Calculated properties

intermetallic NbCo₂ (space group Fd3̄m) was studied in optB88-vdW, where its D(E) averaged from about 0.4 eV below to about 0.4 eV above EF equals 1.521 states/eV per atom. intermetallic K₂PbBi₂ (space group Ibam) was studied in SCAN, where its D(E) averaged from about 0.4 eV below to about 0.4 eV above EF equals 0.532 states/eV per atom. the cadmium tantalum aluminum boride Cd₂TaAlB₈ (space group P6/mmm) was studied in AM05, where its D(E) averaged from about 0.4 eV below to about 0.4 eV above EF equals 0.180 states/eV per atom. Within DFT-PBEsol, intermetallic HfMg₅ (space group P2/m) is found to have a D(E) averaged from about 0.4 eV below to about 0.4 eV above EF of 0.642 states/eV per atom. Within DFT-PBEsol, CoNi3Ga4Ge4 (space group I-42m) (-2.4% uniaxial strain along [110]) is found to have a D(E) averaged from about 0.4 eV below to about 0.4 eV above EF of 0.484 states/eV per atom, a strain energy of 4.104 meV/atom and a σ (uniaxial, tension positive) of -3.787 GPa. L10 CdPt was studied in DFT-PBEsol, where its D(E) averaged from about 0.4 eV below to about 0.4 eV above EF equals 0.267 states/eV per atom and its max. Γ phonon freq. (computed cell) equals 176.1 cm-1. intermetallic SrMgPdSn₂ (space group F222) was studied in HISS, where its D(E) averaged from about 0.4 eV below to about 0.4 eV above EF equals 0.348 states/eV per atom. Within optB88-vdW, GeSi₅C₅Sn (space group P3m1) (at 10 GPa) is found to have a D(E) averaged from about 0.4 eV below to about 0.4 eV above EF of 0.109 states/eV per atom. Within DFT-PBEsol, the tungsten zinc selenide W₂ZnSe₄ (space group Fd3̄m) is found to have a D(E) averaged from about 0.4 eV below to about 0.4 eV above EF of 0.911 states/eV per atom, a VRH shear modulus G of 16.30 GPa, an E_Hill of 46.46 GPa, a single-crystal elastic constant C11 of 124.1 GPa, a single-crystal elastic constant C12 of 93.63 GPa and a single-crystal elastic constant C44 of 17.04 GPa. Within N12, intermetallic AuSn₂Bi₃ (space group Cc) is found to have a D(E) averaged from about 0.4 eV below to about 0.4 eV above EF of 0.271 states/eV per atom. Within DFT-r2SCAN, intermetallic FePt₃ (space group P4/mmm) is found to have a D(E) averaged from about 0.4 eV below to about 0.4 eV above EF of 0.703 states/eV per atom and a maximum local spin moment of 3.626 μB. In the lab, FePt3 (Pm-3m) shows an ordered moment of 3.3 μB (for Fe, in the phase with alternating ferromagnetic (110) sheets, on a bulk sample). Within DFT-PBEsol, La₃PSeS (space group C2) is found to have a D(E) averaged from about 0.4 eV below to about 0.4 eV above EF of 0.462 states/eV per atom, a max. Γ phonon freq. (computed cell) of 266.8 cm-1 and an enthalpy of mixing ΔH_mix from the Immm end members La₃PSe₂ and La₃PS₂ of 4.797 meV/atom. Within DFT-HSE06, Sr₂Pd₂Mn₂Si₃Ge (space group C2) is found to have a D(E) averaged from about 0.4 eV below to about 0.4 eV above EF of 0.340 states/eV per atom, a degree of spin polarisation around EF of 14.12 % and a maximum local spin moment of 4.201 μB. Within DFT-HSE06, the molybdenum niobium nitride MoNb₂N₃ (space group P6₃/mmc) is found to have a D(E) averaged from about 0.4 eV below to about 0.4 eV above EF of 0.304 states/eV per atom. Mg3GeO (space group Imma) was studied in DFT-PBEsol, where its D(E) averaged from about 0.4 eV below to about 0.4 eV above EF equals 0.096 states/eV per atom and its max. Γ phonon freq. (computed cell) equals 459.1 cm-1. SnGeMoSiO₆ (space group R3) was studied in r2SCAN+rVV10, where its D(E) averaged from about 0.4 eV below to about 0.4 eV above EF equals 0.291 states/eV per atom, its degree of spin polarisation around EF equals 100 %, its max. Γ phonon freq. (computed cell) equals 708.6 cm-1 and its maximum local spin moment equals 1.263 μB. the hafnium vanadium selenide HfV₄Se₁₀ (space group P3̄m1) was studied in N12, where its D(E) averaged from about 0.4 eV below to about 0.4 eV above EF equals 0.745 states/eV per atom, its degree of spin polarisation around EF equals 38.70 % and its maximum local spin moment equals 0.955 μB. intermetallic HfRu₂In (space group Immm) was studied in DFT-HSE06, where its D(E) averaged from about 0.4 eV below to about 0.4 eV above EF equals 0.651 states/eV per atom. the yttrium scandium carbide Y₃ScC₂ (space group R3̄m) was studied in MS-B86bl, where its D(E) averaged from about 0.4 eV below to about 0.4 eV above EF equals 0.712 states/eV per atom and its enthalpy of mixing ΔH_mix from the R3̄m end members Y₂C and Sc₂C equals 18.12 meV/atom. intermetallic Ir₂PdIn₃ (space group P4/mmm) was studied in MS0, where its D(E) averaged from about 0.4 eV below to about 0.4 eV above EF equals 0.258 states/eV per atom. Within DFT-HSE06, the lutetium scandium boride LuScB₄ (space group Pmmm) is found to have a D(E) averaged from about 0.4 eV below to about 0.4 eV above EF of 0.223 states/eV per atom and an enthalpy of mixing ΔH_mix from the P6/mmm end members ScB₂ and LuB₂ of 11.17 meV/atom. intermetallic Ba₄ZnBi₅ (space group C2/m) was studied in optB88-vdW, where its D(E) averaged from about 0.4 eV below to about 0.4 eV above EF equals 0.430 states/eV per atom. Within DFT (LDA), Sn5GeSi2C2 (space group Cm) is found to have a D(E) averaged from about 0.4 eV below to about 0.4 eV above EF of 0.074 states/eV per atom and an enthalpy of mixing ΔH_mix from the Imm2 end members Sn₅GeSi₄ and Sn₅GeC₄ of 67.60 meV/atom. La3Cu2 (space group Fmmm) was studied in rev-vdW-DF2, where its D(E) averaged from about 0.4 eV below to about 0.4 eV above EF equals 1.200 states/eV per atom. intermetallic Nb₂Mo₅W (space group I4/mmm) was studied in DFT (LDA), where its D(E) averaged from about 0.4 eV below to about 0.4 eV above EF equals 0.532 states/eV per atom. Within DFT-HSE06, intermetallic FePt₂Mn (space group C2/m) (remark: doubtful: the cell isn't fully relaxed) is found to have a D(E) averaged from about 0.4 eV below to about 0.4 eV above EF of 0.256 states/eV per atom, a degree of spin polarisation around EF of -22.95 % and a maximum local spin moment of 4.366 μB. Zr₃C₂As (space group P6₃/mmc) (on the lattice of Ti3C2As) was studied in DFT-PBEsol, where its D(E) averaged from about 0.4 eV below to about 0.4 eV above EF equals 0.340 states/eV per atom. Within DFT-PBEsol, CoSiP2 (space group C2) is found to have a D(E) averaged from about 0.4 eV below to about 0.4 eV above EF of 0.493 states/eV per atom and a max. Γ phonon freq. (computed cell) of 523.6 cm-1. intermetallic MnFeAuAl₃ (space group I4/mmm) was studied in PBEsol+SOC, where its D(E) averaged from about 0.4 eV below to about 0.4 eV above EF equals 0.763 states/eV per atom, its maximum local spin moment equals 1.599 μB and its highest atom-resolved orbital moment mL in absolute value equals 0.032 μB. Within AM05, intermetallic Ti₂VBi (space group P4/mmm) is found to have a D(E) averaged from about 0.4 eV below to about 0.4 eV above EF of 0.980 states/eV per atom. Zr3Sc3Ru2Pd4 (space group I4/mmm) (+1.6% biaxial strain in the (110) plane) was studied in rVV10, where its D(E) averaged from about 0.4 eV below to about 0.4 eV above EF equals 0.747 states/eV per atom and its mean biaxial stress (tension positive) equals 3.304 GPa. Fe9ZnCd2 (space group Cmmm) was studied in TM (remark: doubtful: the run may have ended in a false, metastable or unconverged electronic or spin state), where its D(E) averaged from about 0.4 eV below to about 0.4 eV above EF equals 1.336 states/eV per atom, its degree of spin polarisation around EF equals -27.22 % and its maximum local spin moment equals 2.407 μB.